{"formula": "Cu3Se2", "sg": "R32", "xc": "WC", "electronic density of states near the Fermi level (within about 0.2 eV) [states/eV per atom]": 0.833}
{"formula": "TiFeIrIn", "sg": "F-43m", "xc": "PET-OMat-S (machine-learned potential)", "G_VRH [GPa]": 73.56, "VRH-averaged elastic modulus E [GPa]": 192.0, "elastic stiffness constant C11 [GPa]": 235.1, "elastic stiffness constant C12 [GPa]": 128.9, "elastic stiffness constant C44 [GPa]": 91.51, "ν (Hill average)": 0.305}
{"formula": "InAlBAs3", "sg": "Cm", "xc": "PET-MAD-S 1.6 (machine-learned potential)", "lowest zone-centre optic mode frequency (negative when imaginary) [cm-1]": 76.55, "mean κ_lat (T = 300 K) [W m-1 K-1]": 22.66, "average lattice thermal conductivity of the isotopically pure crystal at room temperature [W m-1 K-1]": 22.77}
{"formula": "orthorhombic TiWTaC3", "sg": "Imm2", "xc": "SevenNet-l3i5 (machine-learned potential)", "formation energy from the elements [eV per atom]": -0.53}
{"formula": "rhombohedral LaPdAg2", "sg": "R3m", "case": "same cell size and shape as LaPdCu2", "xc": "r²SCAN", "remark": "without LO-TO splitting", "highest phonon wavenumber at q = 0 (without LO–TO splitting) [cm-1]": 243}
{"formula": "rhombohedral GaAlN2", "sg": "R-3m", "case": "uniaxial strain ε = +2.25% along [0001]", "xc": "MACE-MPA-0 (machine-learned potential)", "volume [A^3/atom]": 9.2}
{"formula": "4H-tin(IV) sulfide", "sg": "P6_3mc", "case": "shear strain of +5.4% between the [0001] and [1-100] directions", "experimental value": "unstrained SnS2 (P-3m1): highest zone-centre phonon 339 cm⁻¹ (single crystal, room-temperature far-infrared reflectivity)", "xc": "r2SCAN+D3(BJ)", "remark": "without LO-TO splitting", "highest phonon wavenumber at q = 0 (without LO–TO splitting) [cm-1]": 363}
{"formula": "rhombohedral In5AlP6", "sg": "R3", "xc": "SevenNet-0 (machine-learned potential)", "formation energy from the elements [eV per atom]": -0.28}
{"formula": "cubic Mg2Sc6N", "sg": "Fm-3m", "xc": "HSE06", "volume [A^3/atom]": 21.2}
{"formula": "tetragonal TiRhAg2", "sg": "I4/mmm", "case": "external pressure of 4.5 GPa", "xc": "r²SCAN", "volume [A^3/atom]": 15.2}
{"formula": "monoclinic Cd5MgS4TeSe", "sg": "Pm", "xc": "r2SCAN+D3(BJ)-ATM", "remark": "doubtful: it includes the strain energy of another functional's geometry", "enthalpy of mixing ΔH_mix from the Pmm2 end members Cd5MgS4Se2 and Cd5MgS4Te2 [meV/atom]": 0.569}
{"formula": "tetragonal FeIr2Rh", "sg": "I-4m2", "case": "external pressure of 4 GPa", "xc": "HISS", "computed E_gap [eV]": 0.00}
{"formula": "trigonal KNaAg2Se2", "sg": "P-3m1", "xc": "HSE06", "computed direct band gap [eV]": 0.914}
{"formula": "trigonal Sr3Ag2Mg2P4", "sg": "P-3m1", "xc": "HSE06", "volume [A^3/atom]": 23.4}
{"formula": "tetragonal W2AlSb3", "sg": "P-4m2", "xc": "rSCAN", "formation energy from the elements [eV per atom]": 0.35}
{"formula": "monoclinic SrAu2GeS2Se2", "sg": "C2", "xc": "LDA", "computed E_gap [eV]": 0.92}
{"formula": "monoclinic Mg4CdZnSe6", "sg": "P2/m", "xc": "PBEsol", "computed E_gap [eV]": 0.63}
{"formula": "triclinic AgSnF6", "sg": "P-1", "case": "+3% (001) biaxial strain, out-of-plane dimension fixed", "xc": "r²SCAN", "remark": "without LO-TO splitting", "highest phonon wavenumber at q = 0 (without LO–TO splitting) [cm-1]": 596}
{"formula": "monoclinic VZnBr4", "sg": "C2/m", "xc": "r2SCAN+rVV10", "remark": "not the ground state", "direction-averaged hole mass mh (harmonic mean) [mₑ]": 2.180, "highest spin magnetic moment among all atomic sites [Bohr magnetons]": 2.672}
{"formula": "trigonal HfTi3Zn2", "sg": "P-3m1", "xc": "PBEsol", "volume [A^3/atom]": 16.3}
{"formula": "orthorhombic Sn2GeSiO8", "sg": "Cmmm", "xc": "B1WC", "computed direct band gap [eV]": 3.099}
{"formula": "monoclinic hafnium diselenide (HfSe2)", "sg": "P2_1/c", "experimental value": "HfSe2 (1T, P-3m1): smallest direct gap 2.02 eV (reflectivity)", "xc": "WC", "computed direct band gap [eV]": 0.944}
{"formula": "AlZrZnSn", "sg": "Pmmm", "xc": "r2SCAN+D3(BJ)-ATM", "volume [A^3/atom]": 18.4}
{"formula": "D022 VPd3", "sg": "I4/mmm", "case": "+1.5% shear strain between [100] and [001]", "xc": "GAM", "remark": "doubtful", "elastic strain energy [meV/atom]": 1.188, "shear stress σs [GPa]": 1.602}
{"formula": "orthorhombic Ca6PtAg", "sg": "Amm2", "xc": "LDA", "volume [A^3/atom]": 29.0}
{"formula": "orthorhombic K2BaCdBiSb", "sg": "I2_12_12_1", "xc": "r²SCAN", "volume [A^3/atom]": 40.5}
{"formula": "monoclinic Al3W2Mo", "sg": "P2/m", "xc": "PBEsol", "electronic density of states near the Fermi level (within about 0.2 eV) [states/eV per atom]": 0.588, "G_VRH [GPa]": 65.27, "VRH-averaged elastic modulus E [GPa]": 174.7, "ν (Hill average)": 0.338, "longitudinal wave velocity of the polycrystalline aggregate [km s⁻¹]": 5.208, "speed of sound (shear waves, polycrystal) [km s⁻¹]": 2.575}
{"formula": "cubic HfRuIrAl", "sg": "F-43m", "xc": "mBEEF", "remark": "doubtful: the gap is so narrow that the bands may be inverted", "effective mass of electrons [mₑ]": 0.23}
{"formula": "NbMo2Pt", "sg": "P4/mmm", "xc": "r²SCAN", "electronic density of states near the Fermi level (within about 0.2 eV) [states/eV per atom]": 0.953, "Fermi-surface average of vF [10⁵ m/s]": 5.206, "Drude plasma energy ħω_p averaged over directions [eV]": 7.132, "basal-plane Drude plasma energy ħω_p [eV]": 7.140, "Drude plasma energy ħω_p along the c axis [eV]": 7.116, "ρ0λ averaged over transport directions [10⁻¹⁶ Ω m²]": 5.891}
{"formula": "rhombohedral Zn7Se3Te4", "sg": "R3m", "xc": "PET-MAD-S 1.6 (machine-learned potential)", "lowest zone-centre optic mode frequency (negative when imaginary) [cm-1]": 26.17}
{"formula": "InGa5B2Sb8", "sg": "R3m", "case": "-2% uniaxial strain along [11-20]", "xc": "MACE-MPA-0+D3(BJ) (machine-learned potential)", "lowest zone-centre optic mode frequency (negative when imaginary) [cm-1]": 20.16}
{"formula": "orthorhombic SiWO5", "sg": "Amm2", "xc": "PET-OMat-S (machine-learned potential)", "lowest zone-centre optic mode frequency (negative when imaginary) [cm-1]": 66.68}